Calculated properties

orthorhombic TaMn in Cmmm
functional: DFT-LDA
computed bandgap: 0.00 eV

trigonal SnSi$_{2}$Ge$_{3}$ in P3m1
functional: vdW-DF-C09
computed bandgap: 0.00 eV

tetragonal ordered ZnS$_{0.5}$Se$_{0.5}$ in P$\bar{4}$m2
functional: HSE06@PBE
computed bandgap: 2.68 eV

trigonal NiAg$_{2}$In in P3m1, under 4 GPa pressure
functional: DFT (PBE)
computed bandgap: 0.00 eV

tetragonal ordered Sc$_{0.5}$In$_{0.5}$N in P4/mmm
functional: hybrid DFT (HSE06)
computed bandgap: 1.40 eV

orthorhombic MgSnN$_{2}$ in Pna2$_{1}$
functional: HSE06@PBE
computed bandgap: 2.21 eV
experiment: MgSnN2 (alloy, Fm-3m): band gap 2.3 eV

ZnSe
functional: DFT (PBEsol)
computed bandgap: 1.24 eV
experiment: band gap 2.82 eV

trigonal Li$_{2}$SnN$_{2}$ in P$\bar{3}$m1, under +3.38% shear between [0001] and [1$\bar{1}$00]
functional: GW (G0W0 from PBEsol)
computed bandgap: 2.95 eV

monoclinic InGa$_{2}$AlO$_{6}$ in Cm, (001) plane strained biaxially by +0.5%
functional: HSE06@PBE
computed bandgap: 4.03 eV

InTe, two-dimensional crystal
functional: hybrid DFT (HSE06)
computed bandgap: 2.04 eV

tetragonal CdRh$_{2}$O$_{4}$ in I4$_{1}$/amd, lattice parameters set to MgRh$_{2}$O$_{4}$ values
functional: DFT (PBEsol)
computed bandgap: 0.89 eV

hexagonal NaSr$_{2}$AsI$_{2}$ in P$\bar{6}$m2
functional: HSE06@PBE
computed bandgap: 1.55 eV

NbWMo2 in P2/m, -2% biaxial strain in the (001) plane
functional: revTPSS
computed bandgap: 0.00 eV

greenockite (CdS), under 4 GPa pressure
functional: GW (G0W0 from PBE)
computed bandgap: 2.09 eV
experiment: CdS (P63mc) at ambient pressure: band gap 2.42 eV

trigonal BiLaLi3P in P3m1, no. 156
functional: hybrid DFT (HSE06)
computed bandgap: 0.37 eV

Pb2TiCrO6 in P4/mmm
functional: DFT-LDA
computed bandgap: 0.00 eV

orthorhombic Ti$_{3}$Pt$_{2}$CuAl$_{6}$ in Imm2, (010) in-plane biaxial strain of +3%, no out-of-plane cell relaxation
functional: DFT (PBE)
computed bandgap: 0.00 eV

monoclinic ordered In$_{0.625}$Ga$_{0.375}$Te in C2
functional: hybrid DFT (HSE06)
remark: doubtful: the cell may not be fully relaxed
computed bandgap: 0.65 eV

clausthalite (PbSe), +3% strain applied along the [110] axis
functional: r2SCAN+rVV10
computed bandgap: 0.37 eV
experiment: unstrained PbSe (Fm-3m): band gap 0.28 eV (300 K, direct)

Tl in P63/mmc, +0.5% biaxial strain in the (0001) plane
functional: DFT (r2SCAN)
computed bandgap: 0.00 eV
experiment: unstrained Tl (P63/mmc): band gap 0 eV (a metal, no gap)

rhombohedral MgSnO$_{3}$ in R32
functional: PBE0@PBE
computed bandgap: 4.68 eV
experiment: MgSnO3 (phase not stated): optical gap 3.38 eV (film, direct allowed, spray-deposited from 1:1 Mg:Sn solution, annealed at 500 C, Tauc plot)

orthorhombic Ba$_{3}$Ti$_{2}$SnO$_{9}$ in Cmmm
functional: optB88-vdW
computed bandgap: 2.30 eV

trigonal AlB$_{2}$P$_{3}$ in P3m1, +1% strain applied along the [0001] axis
functional: DFT (PBEsol)
computed bandgap: 0.00 eV

trigonal Y$_{2}$CdSe$_{4}$ in P3m1, P3m1 ordering, 50% unlike pairs
functional: DFT (PBEsol)
computed bandgap: 0.41 eV

α-Pb3V2O8 in C2
functional: DFT (r2SCAN)
computed bandgap: 3.05 eV

trigonal GaB$_{2}$N$_{2}$Sb in P3m1
functional: DFT (PBEsol)
computed bandgap: 0.00 eV

2H-WSe2 in P63/mmc
functional: GFN1-xTB (tight binding)
computed bandgap: 1.35 eV
experiment: band gap 1.2 eV (n-type)

hexagonal Na$_{2}$CO$_{3}$, (0001) plane strained biaxially by +3%
functional: RPBE+D3
computed bandgap: 3.43 eV

CuPt-ordered Ga2PAs in R3m
functional: rSCAN
computed bandgap: 1.13 eV
experiment: Ga2PAs (alloy, F-43m): band gap 2.0 eV (300 K)

tetragonal Ba$_{2}$SnTiO$_{6}$ in P4mm, under +4.5% shear between [001] and [100]
functional: HSE03
computed bandgap: 3.77 eV

trigonal InGaPAs in P3m1
functional: HSE06@PBE
computed bandgap: 0.74 eV

Ni6Sn2BiSb in Pmm2
functional: WC
computed bandgap: 0.00 eV